orthorhombic TlHgCl₃ (space group Pnma) by HSE06 → formation enthalpy -0.9 eV per atom
alpha-Bi₂Mo₃O₁₂ by optB88-vdW → atomic volume 14 Å3/atom [experimental value: volume = 13.99 Å³/atom (diffraction)]